## Lu17Al6CrO36 [P1, No. 1], (010) surface plane
r²SCAN results
remark: may be polar
E_surf: 1.78 J/m2

## PdAl3 [P21/m]
r²SCAN results
mean atomic volume: 15.6 Å3/atom

## Na3WN3 [Cc, No. 9]
the study of doping limits (r2SCAN, against HSE06's band edges) results
depth of the n-type pinning level below the bottom of the conduction band: -0.52 eV

## Ag16Al8B8SeS31 [P1, No. 1]
B3LYP results
computed bandgap: 3.33 eV

## Ru27Si26 [Pm-3m, No. 221], nonmagnetic calculation
r²SCAN results
ΔE_f: -0.65 eV/atom

## Fe3Pd13 [Amm2, No. 38]
r²SCAN results
computed bandgap: 0.00 eV

## Ba3Ge2B6O16 [P-1]
a learned potential, on slabs that it relaxed and DFT didn't results
weighted surface energy ⟨γ⟩ from the Wulff construction (slabs optimised with an ML potential, not with DFT): 0.85 J/m2
relative area of the predominant {hkl} family on the equilibrium crystal shape (ECS), from MLIP-optimized slabs without DFT reoptimization: 26 %
flatness of the Wulff polyhedron based on surface slabs relaxed only with a machine-learned force field: 1.263
Wulff shape elongation (MLIP-relaxed slabs, no DFT relaxation): 1.21
sphericity of the equilibrium crystal shape from slabs relaxed with a machine-learning potential rather than DFT: 0.89

## AgCdAlTe3 [Cm, No. 8], (010) surface plane
HSE06, as a correction to r2SCAN+rVV10 results
IP (HSE06, most stable facet): 5.23 eV
HSE06 electron affinity: 3.78 eV

## Cu5Au6 [Immm]
DFT-LDA results
total magnetic moment per atom: 0.00 μB per atom

## aluminate sodalite Sr4Al6O12S, (110) surface plane
r²SCAN results
valence band maximum below the vacuum level: 4.31 eV

## Cs3Hg6Bi [R3m]
r2SCAN+rVV10 results
bulk modulus B: 14 GPa

## Pb18MnTiO22 [I4, No. 79]
HSE06+D3 results
computed band gap including spin-orbit coupling: 2.27 eV
D_calc: 9.39 g cm⁻³
energy relative to the most stable decomposition products: 56 meV/atom

## hexagonal PdTe, N interstitial
r²SCAN results
N–host binding energy for a single guest atom: -3.01 eV
ΔV on adding one N atom: 14.7 Å3
Δμ_tot of the cell upon incorporation of a single N atom: 0.00 μB

## TbVO4 [I4_1/amd, No. 141]
the Hubbard-I limit (on PBEsol, with multiplets scaled to measurement) results
Hubbard-I f-ion valence: 3
energy to transfer an electron from the valence band to the f shell (Hubbard-I): 7.0 eV

## Sr2Pd7ZnP3 [I-4m2, No. 119]
r²SCAN results
D_calc: 7.88 g cm⁻³
energy relative to the most stable decomposition products: 14 meV/atom
cohesive energy: 4.19 eV/atom
density of states at the Fermi level: 0.39 per eV per atom

## ScIn3S6 [R3, No. 146]
r²SCAN results
optical dielectric constant calculated with r2SCAN: 7.75

## Cs2Te2 [Pbam]
r2SCAN+rVV10 results
D_calc: 4.94 g cm⁻³
energy relative to the most stable decomposition products: -43 meV/atom
cohesive energy: 2.74 eV/atom

## gamma-TeO2, Na interstitial
r2SCAN, against HSE06's band edges results
donor energy level below the bottom of the conduction band: 1.04 eV
acceptor transition level relative to the valence band maximum: 3.21 eV
energy separation between the deepest defect level and the nearest band edge: 1.04 eV

## BaY2S4 [Pnma]
DD-RSH-CAM with spin-orbit coupling results
computed DD-RSH-CAM minimum direct gap minus fundamental gap: 0.00 eV

## Sc4C3 [I-43d, No. 220], nonmagnetic calculation
r²SCAN results
mean atomic volume: 13.3 Å3/atom

## Al8As7N [C2], no spin
r2SCAN+rVV10 results
D_calc: 3.79 g cm⁻³
cohesive energy: 4.16 eV/atom

## ThRu2P2 [Pnma]
HSE results
computed smallest valence-to-conduction band separation at the same k-point: 0.67 eV

## CuAlTeS [I2_12_12_1, No. 24]
r2SCAN+rVV10 results
total magnetic moment per atom: 0.00 μB per atom

## RuNbO4 [C2/m], (201) surface
r²SCAN results
workfunction: 4.98 eV

## GeSeCl2 [Pnna, No. 52]
HSE results
computed bandgap: 3.47 eV

## NiGe(BO3)2 [R-3], (10-14) surface
HSE06, as a correction to r2SCAN+U results
HSE06 electron affinity: 3.37 eV
HSE06 depth of the valence band maximum below the vacuum level: 9.09 eV

## Y4Co4Ga [C2/m, No. 12], (31-1) surface plane
r²SCAN results
E_surf: 1.27 J/m2

## Ti3N2 [R-3c, No. 167], (11-20) surface plane
GGA-PBEsol results
workfunction: 3.26 eV

## Ba4Bi3 [I-43d, No. 220], (100) surface plane
r²SCAN results
H adsorption energy (r2SCAN): 0.188 eV
r2SCAN E_ad(CO): -0.72 eV
E_ads(H) − E_ads(CO) (r²SCAN): 0.91 eV

## Sm2CuIn3 [P3m1, No. 156], (10-12) surface plane
r²SCAN results
E_surf: 1.03 J/m2

## HfGe11N16 [Pm, No. 6], (010) surface plane
r²SCAN results
E_surf: 2.23 J/m2

## gamma-CuBr [F-43m, No. 216]
HSE results
computed bandgap: 2.20 eV
experimental value: band gap = 3.0 eV